First-principles data

At the BEEF-vdW level, barium zinc fluoride (BaZnF4) (No. 36) shows a stiffness matrix element C33 of 71.0 GPa, a stiffness matrix element C44 of 13.8 GPa and a stiffness matrix element C66 of 25.0 GPa.
At the optB88-vdW level, cobalt disulfide (CoS2) (No. 205) shows a stiffness matrix element C33 of 212 GPa, a stiffness matrix element C44 of 70.9 GPa and a stiffness matrix element C66 of 70.9 GPa.
According to LAK, CeRhIn5 (No. 123) has a stiffness matrix element C33 of 116 GPa, a stiffness matrix element C44 of 37.9 GPa and a stiffness matrix element C66 of 35.9 GPa. When CeRhIn5 (P4/mmm) is measured, the C33 is 141.4 GPa (tetragonal HoCoGa5 type, single crystal, 300 K, resonant ultrasound spectroscopy), the C44 is 43.4 GPa (tetragonal HoCoGa5 type, single crystal, 300 K, resonant ultrasound spectroscopy) and the C66 is 41.8 GPa (tetragonal HoCoGa5 type, single crystal, 300 K, resonant ultrasound spectroscopy).
According to revPBE+D3, akimotoite (magnesium metasilicate) has a stiffness matrix element C33 of 357 GPa, a stiffness matrix element C44 of 106 GPa and a stiffness matrix element C66 of 146 GPa. Measurements on it find a C33 of 382 GPa (ilmenite structure, 298 K), a C44 of 106 GPa (ilmenite, single crystal) and a C66 of 152 GPa (ilmenite, single crystal).
At the PBEsol level, half-Heusler titanium cobalt antimonide shows a stiffness matrix element C33 of 287 GPa, a stiffness matrix element C44 of 73.7 GPa and a stiffness matrix element C66 of 73.7 GPa.
At the r2SCAN level, delafossite cuprous chromite shows a stiffness matrix element C33 of 498 GPa, a stiffness matrix element C44 of 32.3 GPa and a stiffness matrix element C66 of 76.8 GPa. Experiment gives CuCrO2 (R-3m) a C33 of 470 GPa (experimental value quoted from Aktas et al.).
At the LDA level, cubic barium fluoride (No. 225) shows a stiffness matrix element C33 of 106 GPa, a stiffness matrix element C44 of 29.1 GPa and a stiffness matrix element C66 of 29.1 GPa. In the lab, BaF2 (Fm-3m) shows a C44 of 25.35 GPa (fluorite, single crystal, 300 K, ultrasonic).
According to vdW-DF3-opt2, Ba4Ru3O10 (No. 64) has a stiffness matrix element C33 of 166 GPa, a stiffness matrix element C44 of 49.3 GPa and a stiffness matrix element C66 of 43.5 GPa.